Simulation summary

| crystal | symmetry | system | method | remark | result | experiment |
|---|---|---|---|---|---|---|
| SiGeBi2Se6 | P31m | - | DFT-LDA | doubtful: the gap is so narrow that the bands may be inverted | directionally averaged hole effective mass (harmonic mean) 0.212 m₀ | - |
| CaCo2SiGa | I4mm | - | GGA-PBEsol | - | elastic tensor component C33 151.0 GPa; elastic tensor component C44 64.78 GPa; Poisson's ratio from the Hill-averaged bulk and shear moduli 0.267; isotropic aggregate VP 5.768 km/s; S-wave velocity of the polycrystalline material 3.253 km/s; Debye temperature from elastic constants 434.4 K | - |
| AgHgInSe3 | Cm | - | GGA-PBEsol | - | G_VRH 14.06 GPa; VRH-averaged elastic modulus E 38.75 GPa; Poisson's ratio from the Hill-averaged bulk and shear moduli 0.378; isotropic aggregate VP 3.300 km/s; S-wave velocity of the polycrystalline material 1.464 km/s; Debye temperature from elastic constants 162.3 K | - |
| CaCuF6 | R-3 | -0.8% biaxial strain in the (0001) plane | r2SCAN+D3(BJ)-ATM | - | volume per atom 12.5 Å^3/atom | - |
| CuMgAs | P63mc | - | HSE | - | bulk modulus B0 61 GPa | - |
| Fr3HBr2 | P-3m1 | - | PET-MAD-S 1.6+D3(BJ) (machine-learned potential) | - | volume per atom 42.0 Å^3/atom | - |
| Ni2AgCuIn2 | P3m1 | - | HSE | - | E_form -0.03 eV atom⁻¹ | - |
| NbTaCo | Imma | on the lattice of NbTaV | HSE | without LO-TO splitting | highest optical phonon frequency at Γ 298 cm-1 | - |
| Sc6AlSn | P4/mmm | - | SCAN | - | average DOS within approximately ±0.2 eV of the Fermi level 1.710 states/eV per atom | - |
| HgCd4STe4 | R3m | -0.8% biaxial strain in the (0001) plane | MACE-MPA-0 (machine-learned potential) | without LO-TO splitting | highest optical phonon frequency at Γ 243 cm-1 | - |
| SmBi2O4Br | P4/mmm | - | GGA-PBEsol | - | volume per atom 17.3 Å^3/atom | volume 17.56 Å³/atom (diffraction) |
| SrLiAs | P63/mmc | - | optB88-vdW | - | lowest zone-center optical phonon frequency (negative if imaginary) 89.24 cm-1 | - |
| MgAuAl | Cmcm | - | PET-OMAD-S (machine-learned potential) | - | volume per atom 17.9 Å^3/atom | - |
| zinc blende MgSe | F-43m | +2.4% biaxial strain in the (001) plane, other dimensions held | DFT-LDA | - | energy difference ΔE with respect to the unstrained lattice 9.101 meV/atom; average in-plane stress (tensile positive) 2.354 GPa | - |
| WSnSe3Te | P3m1 | - | OFR2 | - | average DOS within approximately ±0.4 eV of the Fermi level 0.385 states/eV per atom | - |
| IrCuAl4 | C2/m | - | HISS | - | theoretical energy band gap 0.00 eV | - |